r2SCAN+U run on Y2VMoO7 (Imma) finished: volume = 12 Å³ per atom
LDA run on monoclinic Bi₂I₃Cl₃ (C2/c) finished: volume = 35 Å³ per atom
r²SCAN run on trigonal Cs₂PtC₂ (P-3m1) finished: volume = 29 Å³ per atom; vs experiment: volume 28.71 Å³/atom (diffraction)
r²SCAN run on LiWSe2 (P-1) finished: volume = 18 Å³ per atom
r²SCAN run on orthorhombic Na₂CaCuF₇ (Cmmm) finished: volume = 13 Å³ per atom
HSE06 run on chalcopyrite ZnSiP2 (I-42d) finished: volume = 19 Å³ per atom
r²SCAN run on tetragonal LiPd₂Cu (P4/mmm) finished: volume = 13 Å³ per atom
GGA-PBE run on cubic VRe₃ (Pm-3n) finished: volume = 15 Å³ per atom